{"compound": "WMoN2", "space_group": "P63/mmc", "method": "AM05", "density of states within about 0.2 eV of the Fermi level [states/eV per atom]": 0.342}
{"compound": "silver gallium zirconium oxide (AgGaZr₂O₆)", "space_group": "#123", "method": "PBEsol", "density of states within about 0.2 eV of the Fermi level [states/eV per atom]": 0.460}
{"compound": "CoPtNi", "space_group": "I4mm", "method": "PBEsol", "density of states within about 0.2 eV of the Fermi level [states/eV per atom]": 1.145, "mean Fermi velocity [10⁵ m/s]": 3.083, "spin polarisation near the Fermi level [%]": -67.31, "largest spin moment on one atom [μB]": 1.955}
{"compound": "Hf₃SiCN₃", "space_group": "#99", "method": "r2SCAN", "density of states within about 0.2 eV of the Fermi level [states/eV per atom]": 0.234}
{"compound": "FeCoGeSi", "space_group": "#4", "system": "+0.5% (001) biaxial strain", "method": "PBE", "remark": "doubtful", "density of states within about 0.2 eV of the Fermi level [states/eV per atom]": 0.347, "spin polarisation near the Fermi level [%]": -48.26}
{"compound": "intermetallic Al₂Cu", "space_group": "#164", "system": "(112̄0)-plane biaxial strain: +4.5%, cell clamped out of plane", "method": "LDA", "density of states within about 0.2 eV of the Fermi level [states/eV per atom]": 0.265, "mean Fermi velocity [10⁵ m/s]": 10.40}
{"compound": "hafnium zirconium niobium nitride (HfZrNb₂N₄)", "space_group": "#25", "system": "+2% (001) biaxial strain", "method": "optB88-vdW", "density of states within about 0.2 eV of the Fermi level [states/eV per atom]": 0.436}
{"compound": "titanium tantalum niobium nitride (TiTa₂NbN₄)", "space_group": "#160", "system": "at 2 gigapascals", "method": "PBE", "density of states within about 0.2 eV of the Fermi level [states/eV per atom]": 0.438}
{"compound": "RuB₄ (ruthenium tetraboride)", "space_group": "#58", "system": "at 6 gigapascals", "method": "PBEsol", "density of states within about 0.2 eV of the Fermi level [states/eV per atom]": 0.248}
{"compound": "ZrTiSi4", "space_group": "Amm2", "system": "at 8 GPa", "method": "PBEsol", "density of states within about 0.2 eV of the Fermi level [states/eV per atom]": 0.222}
{"compound": "ordered NiGe₀.₂₅Si₀.₇₅", "space_group": "#146", "system": "-1.5% (101̄0) biaxial strain", "method": "PBE", "density of states within about 0.2 eV of the Fermi level [states/eV per atom]": 0.353, "energy relative to the unstrained cell [meV/atom]": 3.887, "mean in-plane stress, positive in tension [GPa]": -3.328}
{"compound": "NbTi₃Si₂Ge₂", "space_group": "#47", "system": "[001], [010] shear strain component = +2.25%", "method": "PBEsol", "density of states within about 0.2 eV of the Fermi level [states/eV per atom]": 0.613, "energy relative to the unstrained cell [meV/atom]": 0.196, "shear stress [GPa]": 0.165}
{"compound": "GeSiCSn", "space_group": "#8", "system": "+1.5% (001) biaxial strain", "method": "LDA", "density of states within about 0.2 eV of the Fermi level [states/eV per atom]": 0.043, "energy relative to the unstrained cell [meV/atom]": 4.644, "mean in-plane stress, positive in tension [GPa]": 2.776}
{"compound": "CdSiAs₂ (cadmium silicon arsenide)", "space_group": "#156", "system": "at 2 gigapascals", "method": "r2SCAN", "density of states within about 0.2 eV of the Fermi level [states/eV per atom]": 0.324, "mean Fermi velocity [10⁵ m/s]": 4.092}
{"compound": "titanium tantalum vanadium silicide (Ti₂TaVSi₄)", "space_group": "#25", "system": "(001)-plane biaxial strain: +1.5%, cell clamped out of plane", "method": "PBE", "density of states within about 0.2 eV of the Fermi level [states/eV per atom]": 0.533}
{"compound": "HfTa3Si4", "space_group": "Pmm2", "method": "PBE", "density of states within about 0.2 eV of the Fermi level [states/eV per atom]": 0.408}
{"compound": "B1 lanthanum monoselenide", "method": "PBEsol", "density of states within about 0.2 eV of the Fermi level [states/eV per atom]": 0.586, "mean Fermi velocity [10⁵ m/s]": 6.991, "shear modulus (Hill average) [GPa]": 35.05, "Young's modulus (Hill average) [GPa]": 91.47, "elastic constant C11 [GPa]": 197.3, "elastic constant C12 [GPa]": 18.44}
{"compound": "alpha-LiBi", "method": "PBEsol", "remark": "doubtful", "density of states within about 0.2 eV of the Fermi level [states/eV per atom]": 0.322}
{"compound": "intermetallic YGa₃", "space_group": "#194", "method": "PW91", "remark": "doubtful", "density of states within about 0.2 eV of the Fermi level [states/eV per atom]": 0.254}
{"compound": "tin lead silicide (Sn₂PbSi)", "space_group": "#160", "method": "LDA", "density of states within about 0.2 eV of the Fermi level [states/eV per atom]": 0.137}
{"compound": "wurtzite manganese mononitride", "system": "(0001)-plane biaxial strain: +2%, cell clamped out of plane", "method": "PBEsol", "density of states within about 0.2 eV of the Fermi level [states/eV per atom]": 0.840, "mean Fermi velocity [10⁵ m/s]": 2.724, "spin polarisation near the Fermi level [%]": -39.70, "largest spin moment on one atom [μB]": 1.331, "energy relative to the unstrained cell [meV/atom]": 11.35, "mean in-plane stress, positive in tension [GPa]": 9.204, "experimental value": "unstrained MnN (theta-MnN, tetragonally distorted NaCl type, I4/mmm): ordered moment 3.3 μB (for Mn, 300 K, neutron powder diffraction)"}
{"compound": "intermetallic YPb₃", "space_group": "#221", "method": "LDA", "remark": "doubtful", "density of states within about 0.2 eV of the Fermi level [states/eV per atom]": 0.505}
{"compound": "Hf₂S₂SeTe", "space_group": "#156", "method": "r2SCAN", "density of states within about 0.2 eV of the Fermi level [states/eV per atom]": 0.360}
{"compound": "Co2AgAl3", "space_group": "Cm", "system": "at 3 GPa", "method": "WC", "density of states within about 0.2 eV of the Fermi level [states/eV per atom]": 0.540}